Calculated properties

| Compound | Symmetry | Case | Functional | Remark | Result | measured |
|---|---|---|---|---|---|---|
| (0001) GaInO$_{3}$ surface | No. 148 | 14.1 Å slab | vdW-DF-C09 | - | calculated band gap 1.72 eV | bulk GaInO3 (β-Ga2O3 type, C2/m): band gap 3.3 eV (approximate) |
| (110) InNa surface | No. 221 | 8.0 Å slab | DFT (LDA) | - | density of states within about 0.2 eV of the Fermi level 0.665 states/eV per atom | - |
| ordered TiSi$_{0.5}$Ge$_{0.5}$ | No. 47 | - | DFT-PBEsol | doubtful: it includes the strain energy of another functional's geometry | formation energy -0.56 eV per atom | - |
| Sn2ZrPtTe2S2Se4 | - | sheet | DFT-PBE | - | calculated band gap 0.28 eV | - |
| (11$\bar{2}$0) CoNi surface | No. 187 | 7.3 Å slab | DFT-PBEsol | - | calculated band gap 0.00 eV | - |
| silver selenide (Ag$_{2}$Se) | No. 63 | (100) facet, 6.9 Å slab | DFT-PBEsol | - | electron affinity 4.11 eV | - |
| ordered Ta$_{0.5}$Nb$_{0.5}$N | No. 187 | - | DFT-r2SCAN | - | density of states within about 0.4 eV of the Fermi level 0.164 states/eV per atom | - |
| Cu3Au-type CdPt$_{3}$ | - | - | PET-OMat-S (machine-learned potential) | - | volume 16.5 Å³ per atom | - |
| CNTi$_{2}$ | No. 25 | neutral nitrogen-site vacancy (V$_\text{N}$), 32-atom host supercell, chemical potentials taken from the elemental phases | MACE-MPA-0 (machine-learned potential) | - | formation energy 2.92 eV | - |
| MgCu2-type Al$_{2}$Sr | - | neutral strontium-site vacancy (V$_\text{Sr}$), 24-atom supercell | DFT-PBEsol | - | mean outward shift of the defect site's first shell of neighbours -0.027 Å; largest shift of a host atom 0.228 Å | - |
| AlLi$_{2}$O$_{4}$V | No. 59 | - | PBE0 | doubtful | calculated widest gap near the Fermi level 3.457 eV | - |
| iron monoboride (FeB) | No. 62 | (001) facet, 7.9 Å slab | DFT-PBE | - | magnetic moment 0.80 μB per atom | - |
| MgLiBi | F-43m | (110) surface, 4.6 Å film | DFT-r2SCAN | doubtful: the cells may differ in a second way, such as a distortion that only some of them made, so their differences needn't come from the stated change | ionization energy 4.42 eV | - |
| O$_{12}$Sc$_{4}$Ti$_{3}$ | No. 148 | - | DFT-r2SCAN | doubtful: it includes the strain energy of another functional's geometry | formation energy -3.57 eV per atom | - |
| (110) zincblende gallium nitride surface | - | 6.4 Å slab | PBEsol+D3 | - | calculated band gap 1.71 eV | bulk GaN (cubic, F-43m): band gap 3.3 eV |
| Nb3B2 | P4/mbm | (100) surface, 12.3 Å film | DFT-PBEsol | - | mean distance to the nearest neighbour 2.167 Å; distance between the film's outermost nuclei 11.09 Å; shortest distance between two atoms 1.756 Å | - |
| As$_{2}$PbSi | No. 160 | two-dimensional structure, 3-layer | PET-OMat-S+D3(BJ) (machine-learned potential) | - | cleavage energy 0.26 J/m² | - |
| AgC$_{2}$FeO$_{6}$ | No. 148 | - | r2SCAN0 | not the ground state | calculated widest gap near the Fermi level 3.664 eV; calculated gap between filled and empty levels 3.664 eV; largest spin moment on one atom 4.202 μB | - |
| (111) Al$_{3}$Co surface | No. 221 | 6.5 Å slab | MEAM (force field) | - | surface energy 1.15 J/m² | - |
| CNbV | No. 156 | neutral niobium-site vacancy (v$_\text{Nb}$), 27-atom host supercell, chemical potentials taken from the elemental phases | DFT-PBEsol | - | formation energy 4.52 eV | - |
| (110) cubic potassium hexafluorosilicate surface | - | 11.7 Å slab | DFT-r2SCAN | - | electron affinity 1.01 eV | - |
| AgAl | No. 187 | - | PET-OMat-S (machine-learned potential) | - | volume 16.8 Å³ per atom | AgAl (R-3m): volume 17.18 Å³/atom (diffraction) |
| FeCoPtNi | Pmmm | - | EAM (force field) | - | bulk modulus 185 GPa | - |
| (110) zincblende Si$_{0.5}$Ge$_{0.5}$ surface | - | 15.9 Å slab, dangling bonds saturated with H | optB86b-vdW | - | ionization energy 4.61 eV | - |
| ordered MoS$_{0.5}$Se$_{1.5}$ | No. 31 | two-dimensional structure, 2-layer | DFT (LDA) | - | calculated smallest direct gap 1.225 eV | - |
| Sr3CrN3 | P63/m | (0001) surface, 13.1 Å film | DFT-r2SCAN | doubtful: it includes the strain energy of another functional's geometry | surface energy 0.74 J/m² | - |
| Cd4Mg2S3Se3 | P-3m1 | - | PBE+D3(BJ) | doubtful | density of states within about 0.4 eV of the Fermi level 0.079 states/eV per atom | - |
| L12 NiPt$_{3}$ | No. 221 | neutral nickel-on-platinum antisite defect (Ni$_\text{Pt}$), 32-atom supercell | DFT-PBE | - | density of states within about 0.4 eV of the Fermi level 1.493 states/eV per atom; largest spin moment on one atom 0.894 μB; spin polarisation near the Fermi level -0.68 % | - |
| WMoCuAl5 | P4/mmm | neutral point defect V_Cu, 32-atom supercell | r2SCAN+rVV10 | - | density of states within about 0.4 eV of the Fermi level 0.155 states/eV per atom | - |
| (110) PbPdRuZn surface | No. 99 | 11.4 Å slab | rev-vdW-DF2 | - | density of states within about 0.2 eV of the Fermi level 0.587 states/eV per atom | - |
| (100) CuSi$_{2}$Zr surface | No. 129 | 5.5 Å slab | DFT-PBEsol | - | mean distance to the nearest neighbour 2.476 Å; distance between the film's outermost nuclei 3.722 Å; shortest distance between two atoms 2.314 Å | - |
| (11$\bar{2}$0) CoFe surface | No. 166 | 7.5 Å slab | DFT-PBEsol | - | largest spin moment on one atom 2.890 μB | - |